Simulation summary

Crystal  Symmetry  System  measured  Method  Remark  Result
triclinic B2O3  P1, #1  -  B2O3 (hexagonal, P3121): formation enthalpy = -1272.8 kJ/mol, or -2.6383 eV/atom (298 K)  r2SCAN  -  formation energy -2.51 eV/atom
orthorhombic OsSbS  Pbca, #61  -  -  r2SCAN  -  electronic permittivity by r2SCAN 16.14
monoclinic SrSbO3(10-1) slab  P21/c, #14  -  -  r2SCAN  perhaps lowered by a distortion  surface energy 0.46 J/m2
monoclinic Ta3NbO4(AsO4)4  P21, #4  -  -  an optimally tuned hybrid (PBE-based)  -  tuned share of exact exchange at short range 29.6 %; spread of the Wannier function that it's tuned on 0.93 Å²
tetragonal Li2BaTiSe4(100) slab  I-42m, #121  -  -  r²SCAN+rVV10  -  surface energy 0.46 J/m2
triclinic MgHfGe3O9(010) slab  P-1, #2  -  -  r2SCAN  -  surface energy 1.24 J/m2
YF3  Pm-3m  -  YF3 (Pnma): formation enthalpy = -1718 kJ/mol (298.15 K, calorimetry)  r2SCAN  -  formation energy -4.38 eV/atom
Pb4ZnBeSi4O14  P-4  -  -  DD-r²SCANH with spin-orbit coupling  -  excess of the least direct gap over the band gap by DD-r2SCANH 0.07 eV
monoclinic MgSnO2(OH)2(001) slab  P21/c, #14  against: CdTe  -  band alignment (HSE06, as a correction to r²SCAN+rVV10)  -  barrier for electrons from CdTe by HSE06 at the most stable face 1.27 eV; barrier for holes from CdTe by HSE06 at the most stable face 1.84 eV; limiting barrier from CdTe by HSE06 1.27 eV
trigonal Na3Ti14N18  P-31m, #162  -  -  r2SCAN  -  formation energy -1.67 eV/atom
orthorhombic Ca6Au2Si9  Fmmm, #69  -  -  r2SCAN  -  bulk modulus 68 GPa
MgZnO2  Imma  -  -  HSE06  -  volume 9.5 Å³/atom
trigonal GaGeSi4Se  P-3m1, #164  -  -  a learned potential, on slabs that it relaxed and DFT didn't  -  mean surface energy of the equilibrium shape, from slabs that a learned potential relaxed and DFT didn't 0.34 J/m²; share of the equilibrium shape on its main form of face, from slabs that a learned potential relaxed and DFT didn't 83 %; flatness of the equilibrium shape, from slabs that a learned potential relaxed and DFT didn't 9.06; elongation of the equilibrium shape, from slabs that a learned potential relaxed and DFT didn't 1; sphericity of the equilibrium shape, from slabs that a learned potential relaxed and DFT didn't 0.46
cubic Hf2CO  Fd-3m, #227  -  -  r2SCAN  -  net magnetic moment 0.00 μB/atom
hexagonal Ti2Mo2GaC3  P63/mmc, #194  -  -  r2SCAN  -  volume 11.6 Å³/atom
hexagonal La5CSb3(10-12) slab  P63/mcm, #193  -  -  r2SCAN  -  work function 2.59 eV
orthorhombic Cu2SiSe3(100) slab  Imm2, #44  -  -  r2SCAN  -  surface energy 0.22 J/m2
cubic Nb4W5  Im-3m, #229  -  -  r2SCAN  -  volume 16.7 Å³/atom
hexagonal BaZnGe  P63/mmc, #194  -  volume = 27.68 Å³/atom (diffraction)  r2SCAN  -  volume 27.6 Å³/atom
NaSiSe2  P2/c  -  -  r²SCAN+rVV10  -  volume 25.3 Å³/atom
monoclinic Cu2NiTiO4  P2/c, #13  -  -  r²SCAN+U  -  bulk modulus 155 GPa
NaLaZr7O16  R3  interstitial He  -  r2SCAN  in a cell of 25 atoms  binding energy of one added He atom -0.85 eV; volume that one added He atom takes up 2.4 Å³
triclinic LiMgZn12AlGeF32(131) slab  P1, #1  -  -  r²SCAN+rVV10  -  surface energy 0.71 J/m2
monoclinic Y2HfO5  C2/c, #15  -  -  HSE06  -  electronic permittivity 3.71; lowest optical vibration at Γ 97 cm⁻¹; highest vibration at Γ, with the longitudinal shift 719 cm⁻¹
orthorhombic Ta5Zn(110) slab  Cmmm, #65  -  -  r2SCAN  -  surface energy 2.51 J/m2
CsCl-type RuSi(100) slab  -  -  -  r2SCAN  -  surface energy 1.89 J/m2
monoclinic Pd5Tl3(010) slab  C2/c, #15  -  -  r2SCAN  -  surface energy 1.01 J/m2
LiNb8B3O8  P-3m1  face: (0 0 1)  -  a learned potential, on slabs that it relaxed and DFT didn't  -  mean surface energy of the equilibrium shape, from slabs that a learned potential relaxed and DFT didn't 0.72 J/m²; share of the equilibrium shape on its main form of face, from slabs that a learned potential relaxed and DFT didn't 61 %; flatness of the equilibrium shape, from slabs that a learned potential relaxed and DFT didn't 3.62; elongation of the equilibrium shape, from slabs that a learned potential relaxed and DFT didn't 1; sphericity of the equilibrium shape, from slabs that a learned potential relaxed and DFT didn't 0.68; share of the equilibrium shape on {001}, from slabs that a learned potential relaxed and DFT didn't 61 %
Zr2In  P63/mmc  (11-20) surface  -  r2SCAN  -  work function 4.17 eV
tetragonal Sr29Sm2O32  I4/mmm, #139  -  -  r2SCAN  -  density 5.11 g/cm³
Ga2S3  Cmc21  -  Ga2S3 (γ, F-43m): electronic permittivity = 5.8 (298 K, infrared reflectivity)  r2SCAN  -  electronic permittivity by r2SCAN 4.47
BiB3S6  P63/m  -  -  r2SCAN  -  density 2.95 g/cm³; energy above competing phases 16 meV/atom; cohesive energy 4.30 eV/atom